Simulation summary

formula	space group	system	method	calculated direct band gap [eV]	expt.
CaMg<sub>2</sub>As<sub>2</sub>	P-3m1, No. 164	-	DFT (PBEsol)	1.589	-
zincblende gallium monophosphide	F-43m, No. 216	at 1.5 GPa	PBE0@PBE	3.646	GaP (F-43m) at ambient pressure: smallest direct gap 2.9 eV (300 K)
wurtzite zinc monoxide	-	+2% biaxial strain in the (0001) plane, other dimensions held	DFT (PBE)	0.671	unstrained ZnO (P63mc): band gap 3.4 eV
c-boron monoarsenide	-	-	r2SCAN meta-GGA	3.452	smallest direct gap 4.12 eV (298 K, ellipsometry)
ordered In<sub>0.5</sub>Al<sub>0.5</sub>N	R3m, No. 160	-	HSE06@PBE	1.908	In0.5Al0.5N (alloy, wurtzite, P63mc): optical gap 2.56 eV (film, sputtered on sapphire, degenerate n-type 10^20-10^21 cm-3, Burstein-Moss shifted)
2H-zinc monosulfide	-	+2.25% biaxial strain in the (0001) plane, other dimensions held	DFT-LDA	2.036	unstrained ZnS (2H, P63mc): band gap 3.91 eV (2 K, gap at Gamma)
carborundum	P3m1, No. 156	at 7.5 GPa	HSE06 hybrid DFT	3.931	SiC (cubic, F-43m) at ambient pressure: smallest direct gap 6.0 eV (300 K)
low cristobalite (silicon(IV) oxide)	-	-	DFT-LDA	5.580	SiO2 (P42/mnm): optical gap 8.75 eV (single crystal, 290 K, optical absorption threshold)
w-aluminium nitride	-	+2% biaxial strain in the (0001) plane	GW (G0W0 from PBE)	5.357	unstrained AlN (hexagonal, P63mc): band gap 6.0 eV
rocksalt barium monotelluride	-	at 1 GPa	DFT (PBEsol)	1.713	-
germanium(IV) oxide	I4<sub>1</sub>/amd, No. 141	-	DFT-LDA	3.253	GeO2 (rutile, P42/mnm): band gap 4.68 eV (10 K, optical absorption)
CuAu-ordered Ga<sub>0.5</sub>Al<sub>0.5</sub>As	-	-2.4% uniaxial strain along [001]	PW91+SOC	0.953	-
ilmenite-type magnesium metagermanate	-	at 12 GPa	DFT-LDA	4.860	MgGeO3 (Pbca) at ambient pressure: optical gap 5.68 eV (polycrystal, 295 K, diffuse reflectance)
caesium peroxide	Immm, No. 71	+2.4% biaxial strain in the (001) plane	r2SCAN meta-GGA	2.098	-
SiGe	P-6m2	+3.6% biaxial strain in the (0001) plane, other dimensions held	GFN1-xTB (tight binding)	0.661	-
barium hydride nitride	R-3m, No. 166	-	HSE06@PBE	2.341	-